Computed values

RbBaHgBi (F-43m) by GGA-PBEsol (remark: doubtful) -> static εr 32.1
La3NbO7 (Pnma), (100)-plane biaxial strain: +2.4% by r²SCAN -> static εr 34.1
RbKHgTe (F-43m) by GGA-PBEsol -> static εr 14.5
Cs2SiH6 (Fm-3m) by GAM -> static εr 6.5
Ag2PtF6 (P-3m1) by GGA-PBEsol -> static εr 11.8
SrPtO3 (P6_322) by r2SCAN+D3(BJ) -> static εr 9.2
SnSiO3 (P2/c) by GGA-PBEsol -> static εr 14.6
C12H30I4N2 (C2/m), 6 GPa by r2SCAN+D3(BJ)-ATM -> static εr 5.9
Mg2GeS4 (P-3m1) by GGA-PBEsol -> static εr 10.8
HfSi5N8 (I-4) by GGA-PBEsol -> static εr 14.3
NaBaHgSb (F-43m) by GGA-PBEsol (remark: doubtful) -> static εr 36.3
anatase TiO2, (001)-plane biaxial strain: +1% by GGA-PBEsol -> static εr 60.3 [expt.: unstrained TiO2 (anatase, I41/amd): static permittivity = 31]
AgScSiSe4 (I-4) by GGA-PBEsol -> static εr 10.9
Na2ZnSnSe4 (I-42m) by GGA-PBEsol -> static εr 15.8
Ta2O5 (Cmmm), relaxed from Cmmm by GGA-PBEsol -> static εr 112.6 [expt.: Ta2O5 (phase not stated): static permittivity = 27 (293 K)]
CaTiN2O8 (P-3) by GGA-PBEsol -> static εr 37.7
LiAg3HfTe4 (P-43m) by GGA-PBEsol -> static εr 8.9
InGaB2N4 (I-42m) by GGA-PBEsol -> static εr 13.6
NaLi2AcBi2 (P-3m1) by GGA-PBEsol (remark: doubtful) -> static εr 29.0
ordered Sn0.75Si0.25O2 (C222) by GGA-PBEsol -> static εr 11.1
chalcopyrite MgSiN2 (I-42d), (001)-plane biaxial strain: +2.4%, cell clamped out of plane by GGA-PBEsol -> static εr 9.9 [expt.: unstrained MgSiN2 (Pna21): static permittivity = 9.5 (powder)]
InAl5SbAs5 (Pmm2) by GGA-PBEsol (remark: doubtful) -> static εr 13.2
K2PdSe2 (Cmc21) by GGA-PBEsol -> static εr 10.2
Sc6MoO12 (R-3) by GGA-PBEsol -> static εr 39.4
high-temperature La2WO6 by r²SCAN -> static εr 21.6
GaB2P3 (Imm2) by GGA-PBEsol (remark: doubtful) -> static εr 11.2
CsScH2P2O8 (P2_1/c) by r2SCAN+D3(BJ) -> static εr 7.6
Ti4IrRh3As4 (P-43m) by GGA-PBEsol (remark: doubtful) -> static εr 26.1
CuAl3As2S2 (P-4m2) by GGA-PBEsol (remark: doubtful) -> static εr 10.5
Rb3TeO3F3 (R3) by GGA-PBEsol -> static εr 7.6
GaAsS4 (I-4) by GGA-PBEsol -> static εr 9.8
ordered Sr0.5Ba0.5O2 (C2/m) by GGA-PBEsol -> static εr 15.5